rhombohedral AuAlSSe (space group R3m) was studied in PBE+D4 (remark: doubtful: it includes the strain energy of another functional's geometry), where its formation energy per atom equals -0.43 eV atom⁻¹.

Within PBE0, trigonal HfSnSSe3 (space group P3m1) (+2% isotropic strain within the (0001) plane) is found to have a calculated VBM–CBM gap of 1.85 eV.

Within LAK, Ga3PAs2 (space group P63mc) (+0.8% biaxial strain in the (10-10) plane) is found to have a harmonic mean of the directional hole effective masses of 0.215 m₀.

Within PBE, orthorhombic VFe2P2 (space group Pbcm) is found to have a highest spin magnetic moment among all atomic sites of 0.880 μ_B.

Within PBE, Ti2TaNbSi2Ge2 (space group Pmm2) (+1% biaxial strain in the (010) plane) is found to have an atomic volume of 16.1 Å3/atom.

Within PBE, a two-dimensional structure of HfWS2Se2 is found to have a D(E) averaged from about 0.2 eV below to about 0.2 eV above EF of 0.534 states/eV per atom.

cubic VO2 (space group Fm-3m) was studied in PBE, where its atomic volume equals 8.9 Å3/atom. Measurements on VO2 (P21/c) find a volume of 9.79 Å³/atom (diffraction).

Within SevenNet-0 (machine-learned potential), cubic Ba2AlTaO6 (space group Fm-3m) is found to have a lowest ω_opt(Γ) (< 0 if imaginary) of 125.8 1/cm.

hexagonal close-packed Lu (-2.25% axial strain in the [0001] direction) was studied in PET-OMAD-S (machine-learned potential) (remark: without LO-TO splitting), where its highest phonon wavenumber at q = 0 (without LO–TO splitting) equals 121 1/cm.

Hf5NbN6 (space group C2/m) was studied in r2SCAN, where its calculated VBM–CBM gap equals 0.00 eV.

Within PBEsol, rhombohedral ScAlO3 (space group R3c) (remark: without LO-TO splitting) is found to have a highest phonon wavenumber at q = 0 (without LO–TO splitting) of 697 1/cm.

A two-dimensional structure of CdCl2 (uniaxially strained in-plane by +3%, normal to a shortest lattice vector) was studied in LDA, where its total energy per atom referenced to zero strain equals 3.185 meV per atom and its σ2D (uniaxial, tensile positive) equals 0.815 N/m.

Sr4IBr7 (space group Cm) (on the lattice of Ca4IBr7) was studied in r2SCAN (remark: doubtful), where its harmonic mean of the directional hole effective masses equals 2.312 m₀.

Within PBEsol, HfV4N5 (space group Immm) (on the lattice of HfTi4N5) is found to have a D(E) averaged from about 0.2 eV below to about 0.2 eV above EF of 0.729 states/eV per atom.

zinc-blende MgTe was studied in r²SCAN+D4, where its calculated VBM–CBM gap equals 3.15 eV. Experimentally, it has a band gap of 3.6 eV.

tetragonal Ga2AlP3 (space group I-4m2) (-0.75% isotropic strain within the (001) plane) was studied in PBE, where its atomic volume equals 21.0 Å3/atom.

rhombohedral InSbSe2Te (space group R3m) was studied in PBE+D3(BJ), where its formation energy per atom equals -0.30 eV atom⁻¹.

A two-dimensional structure of MoS2 was studied in HSE06, where its calculated VBM–CBM gap equals 2.31 eV.

Within MACE-MPA-0 (machine-learned potential), rhombohedral Li2CdMn3O8 (space group R-3m) (-3% isotropic strain within the (11-20) plane) is found to have a total energy per atom referenced to zero strain of 11.80 meV per atom and an avg. in-plane stress (+ = tension) of -5.408 GPa.

Within PBEsol, hexagonal YMn3Nb3Ge6 (space group P6mm) (-1.6% isotropic strain within the (0001) plane) is found to have a calculated VBM–CBM gap of 0.00 eV.

Sc3InAl2N6 (space group P3m1) (at 6 GPa) was studied in PBEsol, where its calculated lowest direct bandgap equals 1.292 eV.

hexagonal SnReTe4 (space group P-6m2) was studied in rev-vdW-DF2, where its formation energy per atom equals 0.14 eV atom⁻¹.

cubic Li2IrCd (space group F-43m) was studied in PBEsol, where its compression modulus equals 85 GPa.

Within PBE, monoclinic TiC3O8 (space group C2/m) is found to have a lowest ω_opt(Γ) (< 0 if imaginary) of -860.3 1/cm.

Within PBE+U, orthorhombic V2AlO5 (space group Cmcm) is found to have a highest spin magnetic moment among all atomic sites of 1.530 μ_B.

Within r2SCAN, trigonal GeSnO4 (space group P312) is found to have an atomic volume of 20.6 Å3/atom.

CdTeMoO6 (space group P-421m) (-1% biaxial strain in the (001) plane) was studied in PET-MAD-S 1.6+D3(BJ) (machine-learned potential), where its atomic volume equals 13.7 Å3/atom. In the lab, unstrained CdTeMoO6 (P-421m) shows a volume of 14.07 Å³/atom (293 K, diffraction).

Within MS2, tetragonal Bi2O3 (space group P-4b2) is found to have a calculated lowest direct bandgap of 0.552 eV. Experimentally, Bi2O3 (β, tetragonal, P-421c) has a band gap of 2.58 eV.

rhombohedral InGaAl2O6 (space group R3) was studied in HSE06@PBE, where its calculated VBM–CBM gap equals 4.65 eV.

trigonal Ga3B3N5As (space group P3m1) was studied in LDA (remark: doubtful: it includes the strain energy of another functional's geometry), where its formation energy per atom equals 0.28 eV atom⁻¹.

AlAs (-0.8% isotropic strain within the (110) plane) was studied in PBE, where its harmonic mean of the directional hole effective masses equals 0.230 m₀, its total energy per atom referenced to zero strain equals 1.421 meV per atom and its avg. in-plane stress (+ = tension) equals -1.162 GPa.

Within PBEsol, monoclinic YScLa2O6 (space group P2_1/c) is found to have an atomic volume of 14.0 Å3/atom.